Calculated properties

When the (10-10) surface of Na3Bi (P-3c1) (13.5 Å film) is calculated with DFT-HSE06, the calculated smallest direct gap is 0.282 eV. When Na3Bi (P63/mmc) is measured, the band gap is 0.36 eV (film, 1 layer, 5 K, scanning tunnelling spectroscopy). We ran WC on the (010) surface of CoCu3 (C2/m) (6.1 Å film) (remark: doubtful: it includes the strain energy of another functional's geometry) and found that its surface energy is 2.50 J/m2. When Al₈ZrB₁₈ (C2/m) (closely spaced dopants) is calculated with MS-B86bl (remark: doubtful: it includes the strain energy of another functional's geometry), the interaction energy of the pair (negative for attraction) is -0.061 eV. When platinum-site silver (site 4 of 4) in Pt₉Mn₂Hf (P4/mmm) (2.78% Ag substitution) is calculated with DFT-PBEsol, the density of states within about 0.4 eV of the Fermi level is 0.657 states/eV per atom, the spin polarisation near the Fermi level is 32.59 %, the net spin moment of the cell is 33.48 μB and the largest spin moment on one atom is 3.826 μB. When Sn₄Pd (C2/m) is calculated with DFT (LDA), the density of states within about 0.4 eV of the Fermi level is 0.448 states/eV per atom. We ran DFT-HSE06 on the (10-10) surface of MoPd3 (R-3m) (7.9 Å film) and found that its density of states within about 0.2 eV of the Fermi level is 0.663 states/eV per atom. We ran DFT-r2SCAN on the (11-20) facet of Sn₄CuAu₂Co (P3m1) (thickness t = 10.3 Å) and found that its surface energy is 0.94 J/m2. When a neutral copper-on-platinum antisite in Cu₃Au₂Pt (C2/m) (cell size N_atoms = 36) is calculated with DFT-r2SCAN, the density of states within about 0.4 eV of the Fermi level is 0.273 states/eV per atom. When the (010) facet of Y₆N₅F (C2/m) (thickness t = 5.2 Å) is calculated with SevenNet-0 (machine-learned potential), the surface energy is 2.39 J/m2. When nickel-site copper (site 1 of 3) in Ni₇Cr (P-6m2) (1 of 21 replaced) is calculated with DFT-PBEsol, the lattice constant a is 4.922 Å, the lattice constant c is 3.993 Å, the mean distance from the doped site to its 12 nearest neighbours is 2.464 Å and the change in volume per atom is 0.288 %. We ran DFT-r2SCAN on Zn₄Ni₃ (P6₃/m) and found that its lattice constant a is 6.821 Å and its lattice constant c is 4.150 Å. We ran DFT-r2SCAN on the (110) facet of full-Heusler SnNi₂Nb (thickness t = 6.5 Å) and found that its mean distance to the nearest neighbour is 2.582 Å, its distance between the film's outermost nuclei is 4.818 Å and its shortest distance between two atoms is 2.504 Å. We ran rigid-ion Morse (force field) on BaSr2Si3O9 (R3m) and found that its transverse speed of sound in a polycrystal is 3.560 km/s and its elastic Debye temperature is 521.8 K. We ran DFT-HSE06 on a neutral gold vacancy defect (next to 8 Ag and 4 Au) in In₂Ag₄Au₅ (Pbam) (44 atoms per supercell, pure elements as reference) (remark: doubtful: it includes the strain energy of another functional's geometry) and found that its formation energy is 0.66 eV. We ran DFT (LDA) on Sb substituting for S (4-fold site) in Bi2OS2 (Cmme) (1 in 12) and found that its calculated gap between filled and empty levels is 0.000 eV. When Bi₂Sr₄Rb₂O₉F (P1) (closely spaced dopants) is calculated with TPSSh, the calculated widest gap near the Fermi level is 1.687 eV and the calculated gap between filled and empty levels is 1.687 eV. We ran DFT-PBEsol on Cr₂Mo (Fd-3m) and found that its density of states within about 0.4 eV of the Fermi level is 1.338 states/eV per atom. We ran DFT-PBEsol on KAsF4 (C2) and found that its volume is 17.1 Å³/atom. When palladium-site cadmium in Zn₇Pd₂Sc₃ (C2/m) (1 of 6 replaced) is calculated with DFT-r2SCAN, the lattice constant a is 8.977 Å, the lattice constant b is 5.179 Å, the lattice constant c is 8.988 Å, the mean distance from the doped site to its 6 nearest neighbours is 2.698 Å and the change in volume per atom is 1.006 %. When AlNi₂Si₂Ge (P2₁) is calculated with DFT-HSE06, the calculated band gap is 0.00 eV. When a neutral calcium vacancy defect (next to 1 Al, 6 Ca and 7 Mg) in AlMg₅Ca₆ (C2/m) (24 atoms per supercell, pure elements as reference) is calculated with DFT-r2SCAN, the formation energy is 1.04 eV. We ran DFT-PBEsol on the (110) facet of Ni₅Fe₄Mn (P4/m) (thickness t = 3.9 Å) and found that its density of states within about 0.2 eV of the Fermi level is 1.157 states/eV per atom, its spin polarisation near the Fermi level is -52.35 % and its largest spin moment on one atom is 3.176 μB. When nitrogen-site carbon in HfLaNO₂ (I2₁2₁2₁) (1 of 6 replaced) is calculated with DFT-PBEsol (remark: doubtful: the moment doesn't fit the electron count, so bands are partly filled on this k-mesh), the net spin moment of the cell is 0.625 μB and the largest spin moment on one atom is 0.275 μB. When hexagonal MgB₂ is calculated with DFT (LDA), the density of states within about 0.4 eV of the Fermi level is 0.213 states/eV per atom. We ran DFT-r2SCAN on the (100) facet of BeNaP (P4/nmm) (thickness t = 11.2 Å) and found that its electron affinity is 2.00 eV. When lead-site silver (site 5 of 6) in Pb₆S₂Se₃Te (Pm) (1 of 12 replaced) is calculated with DFT-r2SCAN, the calculated widest gap near the Fermi level is 0.707 eV and the calculated gap between filled and empty levels is 0.000 eV. When a neutral tin-on-germanium antisite (site 6 of 6) in ordered Sn₀.₂₅Ge₀.₇₅ (R3m) (Ge-rich limit, 32-atom supercell) is calculated with DFT (LDA) (remark: doubtful: it includes the strain energy of another functional's geometry), the formation energy is 0.11 eV. We ran HISS on Ti4RhCo (P4/mmm) and found that its calculated band gap is 0.00 eV. We ran DFT-HSE06 on a neutral hydrogen vacancy defect in LiHSe (Cc) (cell size N_atoms = 72) and found that its mean outward shift of the defect site's first shell of neighbours is 0.183 Å and its largest shift of a host atom is 1.133 Å. We ran r²SCAN+D3(BJ) on TiBaO₃ (C222₁) and found that its formation energy is -3.45 eV/atom. Experiment gives TiBaO3 (P4mm) a formation enthalpy of -394.8 kcal/mol. We ran r²SCAN+D3(BJ)-ATM on copper-site arsenic in wurtz-stannite Cu₂MgSiS₄ (1 of 8 replaced) and found that its calculated widest gap near the Fermi level is 1.549 eV and its calculated gap between filled and empty levels is 1.549 eV. As measured, undoped Cu2MgSiS4 (orthorhombic, Pmn21) has a band gap of 3.2 eV. We ran optPBE-vdW on yttrium-site scandium in AuYMg₂ (F-43m) (1 of 8 replaced) and found that its density of states within about 0.4 eV of the Fermi level is 0.544 states/eV per atom.